Within PBE+D3, stibnite (Sb2S3) is found to have an ε_inf of 14.8. In the lab, Sb2S3 (Pnma) shows an electronic permittivity of 9.5 (along c, 320 K, infrared reflectance). KLuW2O8 (C2/c) was studied in r2SCANh (remark: the highest of several in any direction), where its ωLO(q → 0) equals 963 cm^-1. Within optB88-vdW, LaAuSb2 (P4/nmm) is found to have a volume per atom of 26.6 Å^3/atom. When LaAuSb2 (P4/nmm) is measured, the volume is 25.66 Å³/atom (diffraction). Within PBEsol, Sr2Nb2O7 (Cmc21) is found to have an enthalpy of formation of -3.01 eV atom⁻¹. Within BEEF-vdW, Heusler-type Mn3Si is found to have a volume per atom of 11.3 Å^3/atom. In experiments on Mn3Si (Fm-3m), the volume is 11.67 Å³/atom (diffraction). α-GeSe was studied in HSE06+D3 (remark: D3 may have made this false), where its theoretical minimum direct band gap equals 1.41 eV. When it is measured, the smallest direct gap is 1.15 eV (single crystal, room-temperature absorption). Within BLYP, DyFeO3 (Pnma) is found to have an enthalpy of formation of -2.54 eV atom⁻¹. In experiments on it, the formation enthalpy is -1370 kJ/mol (298.15 K, solid-state electrochemical cells and DSC). Within HSEsol, triclinic CuWO4 (P-1) is found to have a volume per atom of 10.9 Å^3/atom. When it is measured, the volume is 11.02 Å³/atom (diffraction). LuCo3B2 (P6/mmm) was studied in PBE+D3, where its a equals 4.908 Å and its unit-cell edge length c equals 2.978 Å. Experiment gives LuCo3B2 (P6/mmm) a = 4.959, c = 3.035 Å (diffraction). Within revTPSS, monoclinic Ga2S3 (Cc) is found to have an a of 11.267 Å, a length of lattice vector b of 6.470 Å, a unit-cell edge length c of 7.060 Å and a β angle of 121.02 deg. In the lab, it shows a = 11.121, b = 6.409, c = 7.012 Å (powder, synchrotron X-ray diffraction, on the paper's own axes). KBH4 (P42/nmc) was studied in B3LYP, where its theoretical minimum direct band gap equals 7.90 eV. Within revPBE, Sr(NO3)2 (Pa-3) is found to have an elastic tensor component C33 of 25.6 GPa, an elastic tensor component C44 of 8.4 GPa and an elastic tensor component C66 of 8.4 GPa. Experiment gives it a C44 of 15.9 GPa (cubic, single crystal, 293 K). CoPS3 (C2/m) was studied in LDA, where its m_spin(Co) equals 0.00 Bohr magnetons. In the lab, CoPS3 (C2/m) shows an ordered moment of 3.4 μB (monoclinic layered van der Waals, for Co, neutron diffraction). chalcopyrite LiGaTe2 (I-42d) (on the r2SCAN+rVV10 structure) was studied in QSGW, where its theoretical minimum direct band gap equals 3.44 eV. As measured, it has a band gap of 2.31 eV (chalcopyrite). Within LAK, Cd2SiO4 (Fddd) is found to have an elastic tensor component C33 of 280 GPa, an elastic tensor component C44 of 22.8 GPa and an elastic tensor component C66 of 42.6 GPa. Within optB86b-vdW, gamma-CuI is found to have a K0 of 44 GPa. In the lab, CuI (F-43m) shows a bulk modulus of 36.6 GPa (powder, high-pressure neutron diffraction). zinc-blende AlSb was studied in MS2, where its volume per atom equals 29.6 Å^3/atom. When AlSb (F-43m) is measured, the volume is 28.86 Å³/atom (diffraction). perovskite RbMnF3 was studied in PBE+D3, where its static dielectric constant κ equals 9.8. As measured, RbMnF3 (Pm-3m) has a static permittivity of 7.1 (single crystal, infrared reflectivity at room temperature). Within PBE0, Na2Ti2As2O (I4/mmm) is found to have a theoretical Eg of 0.96 eV. Within r2SCAN+rVV10 with independent particles and r2SCAN+rVV10's gap, bismuthinite (Bi2S3) (Pnma) (structure relaxed with r2SCAN+rVV10) is found to have an ε_inf of 12.8. Measurements on Bi2S3 (Pnma) find an electronic permittivity of 10.9 (orthorhombic). Within PBE, chalcopyrite ZnSiP2 (I-42d) is found to have a static dielectric constant κ of 12.4. When ZnSiP2 (I-42d) is measured, the static permittivity is 11.52 (average over crystal directions). Within PBE, orthorhombic Co2Si is found to have a volume per atom of 10.6 Å^3/atom. As measured, it has a volume of 10.89 Å³/atom (diffraction). rutile SnO2 (P42/mnm) was studied in PBE+D3, where its enthalpy of formation equals -1.71 eV atom⁻¹. Measurements on it find a formation enthalpy of -138.8 kcal/mol, or -2.006 eV/atom (rutile). AuCu3-type LaPd3 was studied in rev-vdW-DF2, where its enthalpy of formation equals -0.82 eV atom⁻¹.